Simulation summary

Task: estimate the GGA-PBEsol result for Ni5Ge3 in #15.
Answer: electron phonon coupling lambda 0.36, three lowest branches share of lambda 23 %, superconducting temperature 0.00 K, superconducting temperature anisotropic 0.13 K, Sommerfeld coefficient with phonon enhancement 16 mJ/(K² mol of formula units) and states of both spins at Fermi level 0.62 per eV per atom

Task: estimate the r2SCAN meta-GGA result for PdSbSe in P213.
Answer: electron phonon coupling lambda 0.43, three lowest branches share of lambda 12 %, superconducting temperature 0.41 K, superconducting temperature anisotropic 0.55 K, superconducting temperature by McMillan's formula 0.48 K and superconducting temperature by Allen and Dynes formula 0.48 K
In experiments on PdSbSe (phase not stated), the superconducting temperature is 1 K.

Q: What does r2SCAN meta-GGA give for A15 Zr3Au in Pm-3n?
A: The electron phonon coupling lambda is 0.65, the three lowest branches share of lambda is 13 %, the superconducting temperature is 3.3 K, the superconducting temperature anisotropic is 3.3 K, the superconducting temperature by McMillan's formula is 3.6 K and the superconducting temperature by Allen and Dynes formula is 3.7 K.
In experiments on it, the superconducting temperature is 0.92 K.

Task: estimate the r2SCAN meta-GGA result for Sc5AsS4 in #71.
Answer: electron phonon coupling lambda 0.62, three lowest branches share of lambda 30 %, superconducting temperature 3.5 K, superconducting temperature anisotropic 4.0 K, superconducting temperature by McMillan's formula 3.9 K and superconducting temperature by Allen and Dynes formula 4.0 K

Task: estimate the r2SCAN meta-GGA result for Ti6CN in P-31c.
Answer: electron phonon coupling lambda 0.84, three lowest branches share of lambda 14 %, superconducting temperature 10 K, superconducting temperature anisotropic 11 K, superconducting temperature by McMillan's formula 11 K and superconducting temperature by Allen and Dynes formula 12 K

Task: estimate the r2SCAN meta-GGA result for La12Ni6Zn in #204.
Answer: electron phonon coupling lambda 1.11, three lowest branches share of lambda 22 %, superconducting temperature 4.6 K, superconducting temperature anisotropic 4.6 K, superconducting temperature by McMillan's formula 4.7 K and superconducting temperature by Allen and Dynes formula 5.0 K

Q: What does r2SCAN meta-GGA give for RhHf2N2 in #139?
A: The electron phonon coupling lambda is 0.35, the three lowest branches share of lambda is 47 %, the superconducting temperature is 0.00 K, the superconducting temperature anisotropic is 0.48 K, the Sommerfeld coefficient with phonon enhancement is 4.1 mJ/(K² mol of formula units) and the states of both spins at Fermi level is 0.26 per eV per atom.

Q: What does r2SCAN meta-GGA give for LaAuSb2 in #129?
A: The electron phonon coupling lambda is 0.41, the three lowest branches share of lambda is 9 %, the superconducting temperature is 0.21 K, the superconducting temperature anisotropic is 1.4 K, the superconducting temperature by McMillan's formula is 0.24 K and the superconducting temperature by Allen and Dynes formula is 0.25 K.
Experiment gives it a superconducting temperature of 0.64 K (in the charge-density-wave state, by resistivity, specific heat and susceptibility).

Task: estimate the PBEsol + spin-orbit coupling result for TaW3 in #71.
Answer: electron phonon coupling lambda 0.17, three lowest branches share of lambda 27 %, superconducting temperature 0.00 K, superconducting temperature anisotropic 0.00 K, Sommerfeld coefficient with phonon enhancement 4.3 mJ/(K² mol of formula units) and states of both spins at Fermi level 0.39 per eV per atom

Task: estimate the r2SCAN meta-GGA result for LaRuRhGa2 in I-4m2.
Answer: electron phonon coupling lambda 0.33, three lowest branches share of lambda 45 %, superconducting temperature 0.00 K, superconducting temperature anisotropic 0.00 K, Sommerfeld coefficient with phonon enhancement 6.0 mJ/(K² mol of formula units) and states of both spins at Fermi level 0.38 per eV per atom

Q: What does PBEsol + spin-orbit coupling give for Cu3Au-type TiIr3?
A: The electron phonon coupling lambda is 0.38, the three lowest branches share of lambda is 25 %, the superconducting temperature is 0.20 K, the superconducting temperature anisotropic is 0.25 K, the superconducting temperature by McMillan's formula is 0.23 K and the superconducting temperature by Allen and Dynes formula is 0.23 K.

Q: What does r2SCAN meta-GGA give for CaHg2 in #191?
A: The electron phonon coupling lambda is 0.48, the three lowest branches share of lambda is 65 %, the superconducting temperature is 0.32 K, the superconducting temperature anisotropic is 0.64 K, the superconducting temperature by McMillan's formula is 0.39 K and the superconducting temperature by Allen and Dynes formula is 0.39 K.

Q: What does GGA-PBEsol give for Co5Ir in #38?
A: The electron phonon coupling lambda (carriers by spin, minority) is 0.51 and the transport electron phonon coupling (carriers by spin, minority) is 0.54.

Q: What does r2SCAN meta-GGA give for TbCo2Si2 in #139?
A: The electron phonon coupling lambda is 0.18, the three lowest branches share of lambda is 28 %, the superconducting temperature without 4f moments is 0.00 K, the superconducting temperature anisotropic without 4f moments is 0.00 K, the Sommerfeld coefficient with phonon enhancement is 5.9 mJ/(K² mol of formula units) and the states of both spins at Fermi level is 0.43 per eV per atom.

Q: What does PBEsol + spin-orbit coupling give for RhAuZn2 in P4/mmm?
A: The electron phonon coupling lambda is 0.15, the three lowest branches share of lambda is 47 %, the superconducting temperature is 0.00 K, the superconducting temperature anisotropic is 0.00 K, the Sommerfeld coefficient with phonon enhancement is 2.0 mJ/(K² mol of formula units) and the states of both spins at Fermi level is 0.19 per eV per atom.

Q: What does r2SCAN meta-GGA give for Ti3C2N in #71?
A: The electron phonon coupling lambda is 0.38, the three lowest branches share of lambda is 23 %, the superconducting temperature is 0.53 K, the superconducting temperature anisotropic is 0.57 K, the superconducting temperature by McMillan's formula is 0.62 K and the superconducting temperature by Allen and Dynes formula is 0.62 K.

Q: What does PBEsol + spin-orbit coupling give for HfAg in #129?
A: The electron phonon coupling lambda is 0.25, the three lowest branches share of lambda is 46 %, the superconducting temperature is 0.00 K, the superconducting temperature anisotropic is 0.00 K, the Sommerfeld coefficient with phonon enhancement is 3.2 mJ/(K² mol of formula units) and the states of both spins at Fermi level is 0.54 per eV per atom.

Q: What does PBEsol + spin-orbit coupling give for La2NiPt3Si4 in P-4m2?
A: The electron phonon coupling lambda is 0.72, the three lowest branches share of lambda is 37 %, the superconducting temperature is 3.5 K, the superconducting temperature anisotropic is 4.0 K, the superconducting temperature by McMillan's formula is 4.0 K and the superconducting temperature by Allen and Dynes formula is 4.1 K.

Task: estimate the r2SCAN meta-GGA result for MoPt2-type WPt2.
Answer: electron phonon coupling lambda 0.52, three lowest branches share of lambda 48 %, superconducting temperature 1.3 K, superconducting temperature anisotropic 2.5 K, superconducting temperature by McMillan's formula 1.5 K and superconducting temperature by Allen and Dynes formula 1.5 K

Q: What does r2SCAN meta-GGA give for NiBi2 in #12?
A: The electron phonon coupling lambda is 0.52, the three lowest branches share of lambda is 27 %, the superconducting temperature is 0.74 K, the superconducting temperature anisotropic is 0.84 K, the superconducting temperature by McMillan's formula is 0.85 K and the superconducting temperature by Allen and Dynes formula is 0.86 K.

Q: What does r2SCAN meta-GGA give for orthorhombic Mo2NiB2?
A: The electron phonon coupling lambda is 0.25, the three lowest branches share of lambda is 31 %, the superconducting temperature is 0.00 K, the superconducting temperature anisotropic is 0.00 K, the Sommerfeld coefficient with phonon enhancement is 4.8 mJ/(K² mol of formula units) and the states of both spins at Fermi level is 0.32 per eV per atom.

Task: estimate the PBEsol + spin-orbit coupling result for PdPtAuIn in #47.
Answer: electron phonon coupling lambda 0.12, three lowest branches share of lambda 40 %, superconducting temperature 0.00 K, superconducting temperature anisotropic 0.00 K, Sommerfeld coefficient with phonon enhancement 1.8 mJ/(K² mol of formula units) and states of both spins at Fermi level 0.17 per eV per atom

Q: What does r2SCAN meta-GGA give for Ba4Nb3O10 in #139?
A: The electron phonon coupling lambda is 0.23, the three lowest branches share of lambda is 6 %, the superconducting temperature is 0.00 K, the superconducting temperature anisotropic is 0.00 K, the Sommerfeld coefficient with phonon enhancement is 12 mJ/(K² mol of formula units) and the states of both spins at Fermi level is 0.25 per eV per atom.

Q: What does PBEsol + spin-orbit coupling give for PdBi in #194?
A: The electron phonon coupling lambda is 0.45, the three lowest branches share of lambda is 47 %, the superconducting temperature is 0.36 K, the superconducting temperature anisotropic is 0.38 K, the superconducting temperature by McMillan's formula is 0.42 K and the superconducting temperature by Allen and Dynes formula is 0.43 K.
In experiments on PdBi (α (monoclinic), P21), the superconducting temperature is 3.8 K (single crystal, resistivity).

Q: What does PBEsol + spin-orbit coupling give for Hf6RhSb2 in #189?
A: The electron phonon coupling lambda is 0.37, the three lowest branches share of lambda is 27 %, the superconducting temperature is 0.11 K, the superconducting temperature anisotropic is 0.12 K, the superconducting temperature by McMillan's formula is 0.12 K and the superconducting temperature by Allen and Dynes formula is 0.12 K.

Task: estimate the r2SCAN meta-GGA result for Zr8RhPd3 in #123.
Answer: electron phonon coupling lambda 0.50, three lowest branches share of lambda 18 %, superconducting temperature 0.89 K, superconducting temperature anisotropic 1.1 K, superconducting temperature by McMillan's formula 1.0 K and superconducting temperature by Allen and Dynes formula 1.0 K

Task: estimate the r2SCAN meta-GGA result for B19 MoIr in #51.
Answer: electron phonon coupling lambda 0.54, three lowest branches share of lambda 24 %, superconducting temperature 2.2 K, superconducting temperature anisotropic 2.9 K, superconducting temperature by McMillan's formula 2.4 K and superconducting temperature by Allen and Dynes formula 2.4 K
In the lab, it shows a superconducting temperature of 8.8 K (atomically ordered).

Task: estimate the r2SCAN meta-GGA result for La2NiGa10 in I4/mmm.
Answer: electron phonon coupling lambda 0.27, three lowest branches share of lambda 17 %, superconducting temperature 0.00 K, superconducting temperature anisotropic 0.00 K, Sommerfeld coefficient with phonon enhancement 8.3 mJ/(K² mol of formula units) and states of both spins at Fermi level 0.21 per eV per atom

Task: estimate the GGA-PBEsol result for W2Co21B6 in #225.
Answer: electron phonon coupling lambda (carriers by spin, minority) 0.45 and transport electron phonon coupling (carriers by spin, minority) 0.45

Q: What does r2SCAN meta-GGA give for Ti4GeSi7 in #24?
A: The electron phonon coupling lambda is 0.30, the three lowest branches share of lambda is 7 %, the superconducting temperature is 0.00 K, the superconducting temperature anisotropic is 0.00 K, the Sommerfeld coefficient with phonon enhancement is 14 mJ/(K² mol of formula units) and the states of both spins at Fermi level is 0.37 per eV per atom.

Task: estimate the r2SCAN meta-GGA result for Zr2CuSb3 in #115.
Answer: electron phonon coupling lambda 0.37, three lowest branches share of lambda 31 %, superconducting temperature 0.13 K, superconducting temperature anisotropic 0.12 K, superconducting temperature by McMillan's formula 0.15 K and superconducting temperature by Allen and Dynes formula 0.15 K

Task: estimate the PBEsol + spin-orbit coupling result for B20 RhSn.
Answer: electron phonon coupling lambda 0.14, three lowest branches share of lambda 18 %, superconducting temperature 0.00 K, superconducting temperature anisotropic 0.00 K, Sommerfeld coefficient with phonon enhancement 1.3 mJ/(K² mol of formula units) and states of both spins at Fermi level 0.24 per eV per atom